MPB, on r²SCAN with the gap of HSE06 predicts that Sr$_{3}$MgTa$_{2}$O$_{9}$ in P$\bar{3}$m1 has a lower wavelength bound of a waveguide's anomalous-dispersion regime of 604 nm. r²SCAN predicts that the (105) surface of Ta2Mo in I4/mmm has a specific surface energy of 2.94 J m⁻². HSE06+D3 predicts that CdGaSbS in R3m has a theoretical energy band gap of 0.97 eV. r²SCANh predicts that Na$_{4}$CuO$_{3}$ in Cc (remark: the magnetic order is undecided) has a magnetic moment per atom of 0.12 μ_B/atom. phonons alone in r²SCAN, at 300 K gives Hf$_{2}$MoAl$_{3}$ in R$\bar{3}$m an electron λ$_{mfp}$ (300 K, r2SCAN) of 4.4 nm. r²SCAN predicts that Mn$_{4}$RuAl$_{5}$ in P4/m has a bulk modulus of 112 GPa. r²SCAN, from the optical spectrum gives Zr$_{3}$SiC in Cmcm an ω$_{p}$,intra of 3.79 eV. r²SCAN predicts that a (102) slab of LaB$_{2}$C$_{2}$ in P4/mbm has a specific surface energy of 1.73 J m⁻². r²SCAN predicts that the (111) surface of pyrochlore Y2Hf2O7 in Fd-3m (remark: may be polar) has a specific surface energy of 1.60 J m⁻². r²SCANh gives orthorhombic Ag$_{2}$SO$_{4}$ in Fddd an E$_{f}$ of -1.02 eV atom⁻¹. Experimentally, it has a formation enthalpy of -716 kJ/mol (298.15 K, evaluated thermochemical table). AMSET without the carriers' screening of phonons (r²SCAN's bands fitted to HSE06's, with spin-orbit coupling) predicts that Ag$_{2}$MgSnSe$_{4}$ in P$\bar{4}$2m has a polar optical phonon (POP) fraction of intrinsic electron scattering at 600 K of 94 %, a ratio of the maximum n-type power factor along the best axis to the worst-axis power factor at the same carrier concentration (AMSET, 600 K) of 1.0, an n-type PF_max at 600 K (AMSET, best axis) of 10.4 μW/(cm K²), an electrical conductivity at an electron concentration of 10¹⁹ cm⁻³ and 600 K (AMSET) of 145 S/cm and an electron mobility at n = 10¹⁹ cm⁻³ and 600 K (AMSET) of 91 cm2/V·s. r²SCAN gives Ga$_{2}$SnTe in I$\bar{4}$2d a Debye average elastic wave velocity (v$_{m}$) of 2.45 km s⁻¹, a max. P-wave velocity V$_{P}$ over all directions of 4.08 km s⁻¹, a minimum sound velocity over all directions of 1.79 km s⁻¹, a characteristic acoustic impedance of the polycrystalline material of 20.6 MRayl and a minimum lattice thermal conductivity at 300 K (Cahill model) of 0.46 W/m-K. r²SCAN+U gives LiMnO2 in Pmmn a rigidity modulus of 76 GPa and an elastic modulus of 187 GPa. r²SCAN gives SrCa$_{2}$Ga$_{2}$Si$_{2}$ in Immm an E$_{f}$ of -0.61 eV atom⁻¹. r²SCAN gives Sc$_{6}$Sn$_{2}$O in Fm$\bar{3}$m a plasma frequency anisotropy ω$_{p}$,mid/ω$_{p}$,max along the principal axes of 1, a flat-surface solar absorptance of 51 %, a light transmittance τ$_{v}$ of a layer of thickness 10 nm under daylight illumination of 37 %, a plasmonic quality factor −ε$_{1}$/ε$_{2}$ at 633 nm of 0.00, a reflectance at 633 nm of 38 % and a difference in reflectivity between polarization directions at a wavelength of 633 nm of 0 points. r²SCAN+rVV10 predicts that Ge$_{3}$Te$_{4}$ in Fd$\bar{3}$m has a bulk modulus of 49 GPa.